Calculated properties

When a film of NiAl (110) on polar orthorhombic hafnia-type HfO<sub>2</sub> (100) is calculated with r2SCAN+rVV10 with HSE06 band edges, the Schottky barrier height for electrons is 1.81 eV.
When R-3m PtCoO2(01-12) on I-42d ZnGeAs2(101) is calculated with r2SCAN+rVV10 with HSE06 band edges (remark: this method failed a lab check: a barrier's change between two metals on one substrate), the Schottky barrier height for electrons is 0.721 eV and the Schottky barrier height for holes is 0.300 eV.
We ran r2SCAN+rVV10 with HSE06 band edges on P-3m1 BaMg2Bi2(0001) on F-43m NbFeSb(110) and found that its E<sub>v</sub>(film) - E<sub>v</sub>(substrate) is 0.537 eV and its E<sub>c</sub>(film) - E<sub>c</sub>(substrate) is -0.149 eV.
When the orthorhombic PdS<sub>2</sub> (001)/cubic NaCl (100) interface is calculated with r2SCAN+rVV10, the separation work is 0.347 J/m2, the shortest film–substrate distance is 2.97 Å and the interface dipole barrier is 0.250 eV.
When R-3m NaInSe2(10-14) on I-4 ZnIn2Se4(100) is calculated with r2SCAN+rVV10, the separation work is 0.224 J/m2, the shortest film–substrate distance is 2.94 Å and the interface dipole barrier is 0.0907 eV.
We ran r2SCAN+rVV10 on the tetragonal Hf<sub>3</sub>Si<sub>2</sub> (100)/tetragonal Cu<sub>2</sub>CdSiTe<sub>4</sub> (110) interface and found that its shortest film–substrate distance is 2.27 Å and its interface dipole barrier is -1.36 eV.
We ran r2SCAN+rVV10 with HSE06 band edges on tetragonal Ba<sub>2</sub>OTe (001) contacted by hexagonal Ta<sub>5</sub>N<sub>6</sub> (10-10) (remark: this method failed a lab check: a barrier's change between two metals on one substrate) and found that its Schottky barrier height for electrons is 0.965 eV and its Schottky barrier height for holes is 1.45 eV.
We ran r2SCAN+rVV10 on R-3m RbDyS2(10-14) on Pn-3m Cu2O(110) and found that its separation work is 1.20 J/m2, its shortest film–substrate distance is 2.10 Å and its interface dipole barrier is -1.63 eV.
When cubic ZrOS (100) grown on cubic MgS (100) is calculated with r2SCAN+rVV10 with HSE06 band edges, the E<sub>v</sub>(film) - E<sub>v</sub>(substrate) is 0.0357 eV and the E<sub>c</sub>(film) - E<sub>c</sub>(substrate) is -0.317 eV.
We ran r2SCAN+rVV10 with HSE06 band edges on L-Mg<sub>2</sub>NF (001) grown on cubic ZnSe<sub>2</sub> (100) and found that its E<sub>v</sub>(film) - E<sub>v</sub>(substrate) is -0.164 eV and its E<sub>c</sub>(film) - E<sub>c</sub>(substrate) is 1.86 eV.
We ran HSE06 hybrid DFT on Ga3O3(PO4) (R3m) and found that its calculated energy band gap is 5.43 eV.
We ran r2SCAN+rVV10 with HSE06 band edges on P-6m2 WC(11-20) on F-43m GaN(110), fit 2 (remark: this method failed a lab check: a barrier's change between two metals on one substrate) and found that its Schottky barrier height for electrons is 0.861 eV and its Schottky barrier height for holes is 2.14 eV.
When FeMoP (Pnma, #62) is calculated with r2SCAN meta-GGA (remark: the magnetic order is undecided), the max. atomic moment is 0.44 μB, the saturation magnetization is 0.00 T, the absolute spin polarisation at the Fermi level is 0.00 % and the energy of the lowest non-ferromagnetic order relative to the ferromagnetic state is -4 meV per magnetic atom.
When tetragonal NdOBr (001) grown on TiO<sub>2</sub> (100) [P4<sub>2</sub>/mnm] is calculated with r2SCAN+rVV10 with HSE06 band edges (remark: 4f levels left out), the E<sub>v</sub>(film) - E<sub>v</sub>(substrate) is 0.656 eV and the E<sub>c</sub>(film) - E<sub>c</sub>(substrate) is 2.78 eV.
When R-3c ScBO3(10-14) on P41212 TeO2(100) is calculated with r2SCAN+rVV10 with HSE06 band edges, the E<sub>v</sub>(film) - E<sub>v</sub>(substrate) is -0.487 eV and the E<sub>c</sub>(film) - E<sub>c</sub>(substrate) is 1.71 eV.
We ran r2SCAN meta-GGA on an AlNb electrode on SiO<sub>2</sub> (remark: a learned potential made the glass) and found that its WF_eff is 3.99 eV, its metal work function after separation from the dielectric is 4.21 eV and its W<sub>sep</sub> (unrelaxed) is 1.04 J/m2.
We ran r2SCAN+rVV10 on the tetragonal Pt<sub>3</sub>Ge (101)/B2 ErMg (110) interface, coincidence cell 3 and found that its separation work is 3.97 J/m2, its shortest film–substrate distance is 2.55 Å and its contact potential difference (CPD) is 1.50 eV.
When rock-salt BiY (Fm-3m, #225) is calculated with r2SCAN+rVV10, the density ρ is 7.94 g cm⁻³, the energy relative to competing phases is -265 meV/atom, the cohesive energy per atom is 4.59 eV/atom and the density of states at the Fermi energy is 0.11 per eV per atom.
When a MoSeTe/WTe<sub>2</sub> heterobilayer is calculated with r2SCAN+rVV10, the areal binding energy is 17.3 meV/Å^2, the vertical distance between the layers is 3.92 Å and the interfacial dipole step ΔV is -0.0161 eV.
When Ti3Al on amorphous HfO2 is calculated with r2SCAN meta-GGA (remark: a learned potential made the glass), the metal work function after separation from the dielectric is 3.55 eV and the W<sub>sep</sub> (unrelaxed) is 3.65 J/m2.
We ran r2SCAN+rVV10 with HSE06 band edges on tetragonal Ag<sub>2</sub>BaGeS<sub>4</sub> (110) contacted by fcc Au (111), coincidence cell 3 (remark: this method failed a lab check: a barrier's change between two metals on one substrate) and found that its Schottky barrier height for electrons is 1.27 eV and its Schottky barrier height for holes is 0.357 eV.
We ran HSE06+SOC on a Si/Si<sub>1−x</sub>Ge<sub>x</sub> (x = 0.21875) heterostructure (substrate: Ge(001)) and found that its E<sub>c</sub>(second layer) - E<sub>c</sub>(first layer) is 0.181 eV, its E<sub>v</sub>(first layer) - E<sub>v</sub>(second layer) is -0.111 eV, its calculated band gap E<sub>g</sub> of the first layer is 0.469 eV and its calculated band gap E<sub>g</sub> of the second layer is 0.539 eV.
We ran r2SCAN meta-GGA on NiPr<sub>3</sub>Te (P2<sub>1</sub>/m, #11) and found that its formation energy from the elements is -0.76 eV/atom.
When the hexagonal Zr (0001)/hexagonal Li<sub>3</sub>As (10-10) interface, coincidence cell 3 is calculated with r2SCAN+rVV10 (remark: this method failed a lab check: work of separation), the separation work is 1.28 J/m2.
When the fcc Ac (111)/hexagonal TiB<sub>2</sub> (0001) interface is calculated with r2SCAN+rVV10, the separation work is 3.99 J/m2, the shortest film–substrate distance is 2.61 Å and the contact potential difference (CPD) is -3.09 eV.
We ran r2SCAN+rVV10 with HSE06 band edges on rhombohedral Bi<sub>2</sub>Se<sub>3</sub> (0001) contacted by perovskite Ti<sub>3</sub>AlN (100) (remark: this method failed a lab check: a barrier's change between two metals on one substrate) and found that its Schottky barrier height for holes is 0.550 eV.
We ran r2SCAN+rVV10 with HSE06 band edges on tetragonal K<sub>2</sub>PdCl<sub>4</sub> (100) grown on cubic Ge (111) and found that its E<sub>v</sub>(film) - E<sub>v</sub>(substrate) is -2.09 eV and its E<sub>c</sub>(film) - E<sub>c</sub>(substrate) is 0.287 eV.
We ran r2SCAN meta-GGA on Al<sub>2</sub>Au<sub>2</sub>Sr (I4/mmm, #139) and found that its formation energy from the elements is -0.70 eV/atom.
We ran r2SCAN+rVV10 on the tetragonal TiAl (110)/cubic CdS (110) interface (remark: this method failed a lab check: work of separation) and found that its separation work is 1.46 J/m2.
We ran r2SCAN+rVV10 on the cubic PbS (110)/cubic Y<sub>2</sub>O<sub>3</sub> (110) interface and found that its separation work is 0.794 J/m2, its shortest film–substrate distance is 2.27 Å and its interface dipole barrier is 0.981 eV.
We ran r2SCAN+rVV10 on Mn<sub>2</sub>MgO<sub>4</sub> (I4<sub>1</sub>/amd, #141) and found that its V/N is 10.8 A^3/atom. Measurements on Mn2MgO4 (I41/amd) find a volume of 10.88 Å³/atom (diffraction).
We ran r2SCAN meta-GGA on SnNi<sub>9</sub>Si<sub>2</sub> (P4/mmm, #123) and found that its V/N is 11.1 A^3/atom.